DFT results

PBEsol run on K3NaF4 (Pm-3m) finished: average volume per atom = 17.4 Å^3/atom
PBEsol run on BeZn3S4 (P-43m) finished: orientationally averaged effective hole mass (harmonic average) = 0.452 m_e, modulus of rigidity (Hill average) = 40.47 GPa, polycrystalline Young's modulus (Hill) = 104.5 GPa, frequency of the highest optical mode at Γ in the computed cell = 506.9 cm^-1, mixing energy relative to ZnS and BeS in the F-43m structure = 17.95 meV atom⁻¹, νH = 0.291
PBEsol run on BaPbMo2O8 (I-4) finished: average volume per atom = 15.5 Å^3/atom
LDA run on L11 PtCu (R-3m) finished: basal-plane ρλ = 6.469 10⁻¹⁶ Ω m², ρλ along the c-axis = 14.59 10⁻¹⁶ Ω m²
PBEsol on HSE06 bands + SOC run on ScGaN2 (R-3m) (remark: doubtful) finished: μh (⊥ c, 300 K) = 53.26 cm2/V·s, c-axis hole mobility at 300 K = 240.9 cm2/V·s, 300 K average hole mobility in the plane of the applied strain = 53.26 cm2/V·s, μp normal to the strained plane at 300 K = 240.9 cm2/V·s
MACE-MPA-0 (machine-learned potential) run on NiCu2In (F-43m) finished: ΔEf = -0.01 eV/atom
PBE run on InI (Cmcm) finished: orientationally averaged effective hole mass (harmonic average) = 0.279 m_e
PET-OMat-S (machine-learned potential) run on HfTa2C3 (P-3m1) (remark: without LO-TO splitting) finished: highest-frequency Γ mode without LO–TO splitting = 631 cm^-1
AM05 run on rock salt SnSb finished: theoretical band gap = 0.00 eV [experiment: SnSb (phase not stated): band gap = 0 eV (a metal, no gap)]
PBEsol run on ZnO (F-43m), +3% biaxial strain in the (111) plane (remark: without LO-TO splitting) finished: highest-frequency Γ mode without LO–TO splitting = 363 cm^-1 [experiment: ZnO (P63mc): highest zone-centre phonon = 552 cm⁻¹ (the silent B1 mode, at 10 K, by inelastic neutron scattering, on a single crystal)]
SevenNet-0 (machine-learned potential) run on TiNbMoAl (F-43m) finished: speed of sound (longitudinal, polycrystalline) = 5.135 km/s, transverse acoustic velocity vT in polycrystalline form = 1.581 km/s, elastic Debye temperature θD = 211.0 K
PBE run on NiAs-type PdSb finished: average volume per atom = 21.1 Å^3/atom [experiment: volume = 20.10 Å³/atom (diffraction)]
PBEsol on HSE06 bands + SOC run on zinc blende AlSb, +3% uniaxial strain along [110] finished: mean mobility of electrons over crystal directions at 300 K = 231.7 cm2/V·s, μe along the stress axis at 300 K = 521.7 cm2/V·s, mean transverse electron mobility (⊥ to the loading axis, 300 K) = 86.62 cm2/V·s, p-type carrier mobility at 300 K (orientational average) = 1025 cm2/V·s, hole mobility along the stress direction at 300 K = 490.0 cm2/V·s, 300 K mobility of holes averaged over directions perpendicular to the stress = 1293 cm2/V·s [experiment: unstrained AlSb (F-43m): electron mobility = 200 cm²/(V s) (295 K, Hall mobility); unstrained AlSb (zincblende, F-43m): hole mobility = 0.04 m²/(V s) (298 K)]
HSE06+D3(BJ) run on zinc blende BeSe finished: theoretical band gap = 3.47 eV [experiment: band gap = 4.2 eV]
PET-OMAD-S (machine-learned potential) run on CsYTe2 (R-3m) finished: modulus of rigidity (Hill average) = 16.70 GPa, polycrystalline Young's modulus (Hill) = 41.84 GPa, elastic modulus C11 = 48.57 GPa, elastic modulus C12 = 12.96 GPa, elastic modulus C13 = 19.76 GPa, elastic modulus C33 = 53.70 GPa
PBE run on α-LiAlO2 finished: theoretical band gap = 6.15 eV